DFT results

When LaNiSb (F-43m) is calculated with r2SCAN meta-GGA, the lattice constant a is 6.599 Å, the density is 7.382 g/cm³ and the mean distance to the nearest neighbour is 2.857 Å.
We ran HSE06 hybrid DFT on Ga4AlP2As3 (R3m) (-1.5% biaxial strain parallel to (0001)) and found that its lattice constant a is 3.897 Å, its lattice constant c is 48.81 Å, its density is 4.598 g/cm³, its mean distance to the nearest neighbour is 2.389 Å, its shortest distance from P to its first shell of neighbours is 2.364 Å and its longest distance from P to its first shell of neighbours is 2.379 Å.
When the La-Pd-Au compound LaPd2Au (P4/mmm) is calculated with r2SCAN meta-GGA, the lattice constant a is 4.354 Å, the lattice constant c is 4.120 Å, the density is 11.67 g/cm³ and the mean distance to the nearest neighbour is 2.997 Å.
We ran r2SCAN meta-GGA on the Mg-Pt-Ni compound MgPt2Ni (Cmmm) and found that its lattice constant a is 5.588 Å, its lattice constant b is 7.159 Å, its lattice constant c is 2.821 Å, its density is 13.92 g/cm³, its mean distance to the nearest neighbour is 2.673 Å and its shortest distance from Mg to its first shell of neighbours is 2.673 Å.
We ran r2SCAN meta-GGA on cubic CsPbF3 (Pm-3m) and found that its lattice constant a is 4.833 Å, its density is 5.840 g/cm³, its mean distance to the nearest neighbour is 2.617 Å and its mean distance from Cs to its 12 nearest neighbours is 3.418 Å. Experimentally, it has a = 4.803 Å (298 K, neutron powder diffraction) and a density of 6 g/cm³.
We ran HSE06 hybrid DFT on CaZrO3 (R3c) and found that its lattice constant a is 5.641 Å, its lattice constant c is 14.35 Å, its density is 4.517 g/cm³ and its mean distance to the nearest neighbour is 2.103 Å. When CaZrO3 (perovskite type, Pnma) is measured, the density is 4.621 g/cm³ (X-ray cell volume).
We ran r2SCAN meta-GGA on NiCu2Sn2 (P-6m2) and found that its lattice constant a is 4.289 Å, its lattice constant c is 5.091 Å, its density is 8.667 g/cm³, its mean distance to the nearest neighbour is 2.507 Å, its shortest distance from Cu to its first shell of neighbours is 2.518 Å and its longest distance from Cu to its first shell of neighbours is 2.790 Å.
We ran r2SCAN meta-GGA on Sn4STe3 (R-3m) and found that its lattice constant a is 4.409 Å, its lattice constant c is 42.98 Å, its density is 6.125 g/cm³, its mean distance to the nearest neighbour is 3.089 Å, its shortest distance from S to its first shell of neighbours is 2.958 Å and its longest distance from S to its first shell of neighbours is 2.958 Å.
We ran r2SCAN meta-GGA on the Zr-Ir-Zn-In compound ZrIrZnIn (F-43m) and found that its lattice constant a is 6.522 Å, its density is 11.10 g/cm³, its mean distance to the nearest neighbour is 2.824 Å, its shortest distance from In to its first shell of neighbours is 2.824 Å and its longest distance from In to its first shell of neighbours is 2.824 Å.
We ran r2SCAN meta-GGA on Ta2Nb2AsN3 (Pmm2) (+1.6% biaxial strain in the (001) plane) and found that its lattice constant a is 3.032 Å, its lattice constant b is 3.080 Å, its lattice constant c is 10.86 Å, its density is 10.88 g/cm³, its mean distance to the nearest neighbour is 2.318 Å and its shortest distance from N to its first shell of neighbours is 2.278 Å.
We ran r2SCAN meta-GGA on the Pd-Pt-In compound PdPt2In3 (P-3m1) (remark: doubtful: the k-mesh, or the interpolation on it, may be too coarse) and found that its lattice constant a is 4.621 Å and its lattice constant c is 5.745 Å.
When sodium lithium antimonide (Na2LiSb) (P6_3/mmc) is calculated with DFT (PBEsol), the lattice constant a is 4.952 Å, the lattice constant c is 9.591 Å, the density is 2.849 g/cm³ and the mean distance to the nearest neighbour is 3.003 Å.
We ran r2SCAN meta-GGA on Ga2BAs3 (I-4m2) (+1.5% biaxial strain parallel to (001)) and found that its lattice constant a is 3.831 Å, its lattice constant c is 16.29 Å, its density is 5.212 g/cm³, its mean distance to the nearest neighbour is 2.316 Å, its shortest distance from B to its first shell of neighbours is 2.221 Å and its longest distance from B to its first shell of neighbours is 2.221 Å.
We ran r2SCAN meta-GGA on lead oxide (PbO2) (C2/m) (uniaxial strain ∥ [010]: +2%) and found that its lattice constant a is 15.50 Å, its lattice constant b is 3.464 Å, its lattice constant c is 4.951 Å, its density is 8.999 g/cm³, its mean distance to the nearest neighbour is 2.153 Å and its shortest distance from Pb to its first shell of neighbours is 2.135 Å. As measured, unstrained PbO2 (phase not stated) has a density of 9375 kg/m³ (tetragonal).
When chalcopyrite CuInSe2 (I-42d) is calculated with DFT (PBEsol), the lattice constant a is 5.767 Å, the lattice constant c is 11.61 Å, the density is 5.786 g/cm³, the mean distance to the nearest neighbour is 2.452 Å and the mean distance from In to its 4 nearest neighbours is 2.619 Å. Experiment gives it a = 5.79, c = 11.62 Å (chalcopyrite) and a density of 5.75 g/cm³.
We ran r2SCAN meta-GGA on yttrium zinc nickel germanide (YZnNiGe2) (I-4m2) and found that its lattice constant a is 4.016 Å, its lattice constant c is 10.39 Å, its density is 7.100 g/cm³ and its mean distance to the nearest neighbour is 2.561 Å.
When the Ti-In compound Ti2In (Cmcm) is calculated with r2SCAN meta-GGA, the lattice constant a is 3.134 Å, the lattice constant b is 14.55 Å, the lattice constant c is 4.839 Å, the density is 6.338 g/cm³ and the mean distance to the nearest neighbour is 2.814 Å.
We ran r2SCAN meta-GGA on CuGeAsSe (R3m) and found that its lattice constant a is 3.949 Å, its lattice constant c is 19.32 Å, its density is 5.538 g/cm³ and its mean distance to the nearest neighbour is 2.366 Å.
When the Mo-Ru-Ag compound Mo2Ru3Ag3 (Amm2) is calculated with r2SCAN meta-GGA, the lattice constant a is 4.465 Å, the lattice constant b is 5.582 Å, the lattice constant c is 9.901 Å, the density is 11.02 g/cm³ and the mean distance to the nearest neighbour is 2.605 Å.
We ran r2SCAN meta-GGA on Mg2SiSe4 (I-42m) and found that its lattice constant a is 6.160 Å, its lattice constant c is 9.982 Å, its density is 3.442 g/cm³, its mean distance to the nearest neighbour is 2.364 Å and its mean distance from Se to its nearest neighbour is 2.277 Å.
When Mg2HgZn2Se5 (R3m) (+3% uniaxial strain along [11-20]) is calculated with HSE06 hybrid DFT, the lattice constant a is 4.154 Å, the lattice constant c is 50.95 Å, the density is 4.966 g/cm³, the mean distance to the nearest neighbour is 2.530 Å, the shortest distance from Se to its first shell of neighbours is 2.469 Å and the longest distance from Se to its first shell of neighbours is 2.649 Å.
We ran rVV10 on zirconium niobium rhenium sulfide (ZrNb2ReS8) (P3m1) (-0.8% biaxial strain parallel to (0001)) and found that its lattice constant a is 3.384 Å, its lattice constant c is 24.30 Å, its density is 4.958 g/cm³, its mean distance to the nearest neighbour is 2.500 Å, its shortest distance from Re to its first shell of neighbours is 2.439 Å and its longest distance from Re to its first shell of neighbours is 2.440 Å.
When FrBrCl (C2/m) (at 3 GPa) is calculated with r2SCAN meta-GGA, the lattice constant a is 21.13 Å, the lattice constant b is 4.602 Å, the lattice constant c is 4.601 Å, the density is 5.148 g/cm³, the mean distance to the nearest neighbour is 2.849 Å and the shortest distance from Cl to its first shell of neighbours is 2.771 Å.
We ran r2SCAN meta-GGA on Ca4S3Se (P4/mmm) (at 0.5 GPa) and found that its lattice constant a is 4.062 Å, its lattice constant c is 11.48 Å, its density is 2.941 g/cm³, its mean distance to the nearest neighbour is 2.838 Å, its shortest distance from Se to its first shell of neighbours is 2.872 Å and its longest distance from Se to its first shell of neighbours is 2.929 Å.
When the Nb-Ru-Cu compound Nb3Ru4Cu (I4/mmm) (-2.4% biaxial strain parallel to (001)) is calculated with r2SCAN meta-GGA, the lattice constant a is 4.316 Å, the lattice constant c is 12.62 Å, the density is 10.55 g/cm³, the mean distance to the nearest neighbour is 2.624 Å, the shortest distance from Cu to its first shell of neighbours is 2.687 Å and the longest distance from Cu to its first shell of neighbours is 3.057 Å.
We ran r2SCAN meta-GGA on ScMo5 (C2/m) (at 12 GPa) and found that its lattice constant a is 9.973 Å, its lattice constant b is 3.128 Å, its lattice constant c is 6.254 Å, its density is 9.418 g/cm³, its mean distance to the nearest neighbour is 2.671 Å and its shortest distance from Sc to its first shell of neighbours is 2.767 Å.
We ran r2SCAN meta-GGA on CdSn2Se2Te (P3m1) (-3% biaxial strain parallel to (0001)) and found that its lattice constant a is 4.159 Å, its lattice constant c is 10.80 Å, its density is 6.520 g/cm³, its mean distance to the nearest neighbour is 2.916 Å, its shortest distance from Sn to its first shell of neighbours is 2.915 Å and its longest distance from Sn to its first shell of neighbours is 3.097 Å.
When 3R-WS2 (R3m) (uniaxial strain ∥ [11-20]: +2.4%) is calculated with rev-vdW-DF2, the lattice constant a is 3.180 Å, the lattice constant c is 18.43 Å, the density is 7.542 g/cm³, the mean distance to the nearest neighbour is 2.410 Å, the shortest distance from W to its first shell of neighbours is 2.410 Å and the longest distance from W to its first shell of neighbours is 2.430 Å. In the lab, unstrained WS2 (3R, R3m) shows a density of 7.73 g/cm³. In the lab, unstrained WS2 (rhombohedral, R3m) shows a = 3.162, c = 18.5 Å.
When B2Cl3I3 (Pm) (at 4.5 GPa) is calculated with HSE06+D3, the lattice constant a is 6.096 Å, the lattice constant b is 6.255 Å, the lattice constant c is 6.164 Å, the density is 4.086 g/cm³, the mean distance to the nearest neighbour is 1.860 Å and the shortest distance from Cl to its first shell of neighbours is 1.714 Å.
We ran r²SCAN+D3(BJ) on AuSbS2 (Cm) (remark: doubtful) and found that its lattice constant a is 12.23 Å.
We ran r2SCAN meta-GGA on potassium silver titanium sulfide (K2Ag2TiS4) (C222) and found that its lattice constant a is 5.943 Å, its lattice constant b is 12.99 Å, its lattice constant c is 5.910 Å, its density is 3.422 g/cm³ and its mean distance to the nearest neighbour is 2.582 Å.
We ran DFT (PBEsol) on In3AlP3As (Amm2) and found that its lattice constant a is 4.124 Å, its lattice constant b is 8.224 Å, its lattice constant c is 11.65 Å, its density is 4.533 g/cm³, its mean distance to the nearest neighbour is 2.465 Å and its mean distance from In to its 4 nearest neighbours is 2.552 Å.